## C$_{4}$H$_{6}$N$_{4}$O$_{3}$S$_{2}$ [No. 2], at 1 GPa
r2SCAN+D3(BJ)-ATM results
V/N: 10.0 Å³/atom
experiment: C4H6N4O3S2 (P-1) at ambient pressure: volume = 10.81 Å³/atom (100 K, diffraction)

## strontium dioxide (SrO$_{2}$) [No. 139]
LDA results
V/N: 13.0 Å³/atom
experiment: volume = 13.76 Å³/atom (diffraction)

## SrTiH$_{4}$ [No. 166], at 6 GPa
PBEsol results
V/N: 9.6 Å³/atom

## Mo$_{2}$VReTe$_{8}$ [No. 44]
r2SCAN+rVV10 results
V/N: 25.5 Å³/atom

## C$_{10}$H$_{7}$F$_{2}$N$_{3}$O [No. 2]
HSE06+D3 results
V/N: 10.2 Å³/atom
experiment: volume = 10.66 Å³/atom (294 K, diffraction)

## InAgTeSe [No. 10]
PBEsol results
V/N: 24.5 Å³/atom

## Ti$_{2}$TaMn$_{3}$ [No. 123]
PBEsol results
V/N: 13.1 Å³/atom

## Ba$_{4}$Sn [No. 87]
PBEsol results
V/N: 49.2 Å³/atom

## RbLiGeF6 [P312]
PBEsol results
V/N: 15.5 Å³/atom

## Pt4Cu3 [R3], -0.5% uniaxial strain along [1-100]
MEAM (force field) results
V/N: 13.9 Å³/atom

## Fe$_{5}$Ge$_{2}$ [No. 72], (001) plane strained biaxially by -2%
r2SCAN results
remark: doubtful: it relaxed to a cell whose proportions differ from the given one's by over 8%
V/N: 12.6 Å³/atom

## Y$_{2}$WMoSn$_{2}$C [No. 8]
PBEsol results
V/N: 19.8 Å³/atom

## Pb$_{3}$SnSe$_{3}$Te [No. 38], (001) plane strained biaxially by -2%
LDA results
V/N: 27.4 Å³/atom

## La$_{3}$YIn$_{4}$ [No. 123]
PBEsol results
V/N: 28.5 Å³/atom

## rock-salt lead monotelluride
PBEsol results
V/N: 33.4 Å³/atom
experiment: volume = 33.61 Å³/atom (298 K, diffraction)

## KAg$_{2}$PCl$_{6}$ [No. 146], (0001) plane strained biaxially by +2%
HSE06 results
V/N: 32.2 Å³/atom

## C$_{3}$S$_{8}$ [No. 2], at 1 GPa
MACE-MPA-0+D3(BJ) (machine-learned potential) results
V/N: 19.0 Å³/atom
experiment: C3S8 (P-1) at ambient pressure: volume = 20.98 Å³/atom (diffraction)

## Nb$_{4}$O$_{5}$ [No. 137], (110) plane strained biaxially by -2.4%
PET-OMat-S (machine-learned potential) results
V/N: 12.0 Å³/atom
experiment: unstrained Nb4O5 (P42/nmc): volume = 11.83 Å³/atom (diffraction)

## Ga$_{2}$B$_{4}$N$_{3}$P$_{3}$ [No. 156]
PET-MAD-S 1.6 (machine-learned potential) results
V/N: 11.3 Å³/atom

## RuCu$_{3}$Ga$_{5}$ [No. 119], at 10 GPa
r2SCAN results
V/N: 14.4 Å³/atom

## purple tungsten oxide (W$_{18}$O$_{49}$) [No. 10], (001) plane strained biaxially by -0.75%
r2SCAN results
V/N: 13.0 Å³/atom
experiment: unstrained W18O49 (P2/m): volume = 13.13 Å³/atom (diffraction)

## Ca$_{8}$Pd$_{6}$CuAg [No. 42], (100) plane strained biaxially by -1.5%
PBEsol results
V/N: 22.7 Å³/atom

## NaAc$_{2}$FeSe$_{6}$ [No. 225]
MS1 results
V/N: 24.8 Å³/atom

## Cu$_{5}$PdNi$_{2}$ [No. 139]
r2SCAN results
V/N: 11.6 Å³/atom

## CaMg$_{5}$As$_{4}$ [No. 164], (0001) plane strained biaxially by -1%
LDA results
V/N: 21.0 Å³/atom

## La$_{4}$BiAs$_{2}$Te [No. 74]
PBEsol results
V/N: 31.2 Å³/atom

## Cd2Ge2PBi2As [P1], P1 order with 50% unlike pairs
r2SCAN results
V/N: 28.8 Å³/atom

## Mg$_{2}$Zn$_{3}$S$_{4}$Se [No. 119]
PBEsol results
V/N: 21.1 Å³/atom

## Mg$_{2}$Pb$_{2}$SSe$_{3}$ [No. 156]
PBEsol results
V/N: 30.6 Å³/atom

## VNi$_{7}$Ge$_{2}$ [No. 139], at 4 GPa
SevenNet-0 (machine-learned potential) results
V/N: 12.5 Å³/atom

## InGa6N5As2 [R3m]
MACE-MPA-0 (machine-learned potential) results
V/N: 15.5 Å³/atom

## Ga$_{4}$AlN$_{2}$As$_{3}$ [No. 160], (0001) plane strained biaxially by -1%
PET-MAD-S 1.6 (machine-learned potential) results
V/N: 17.4 Å³/atom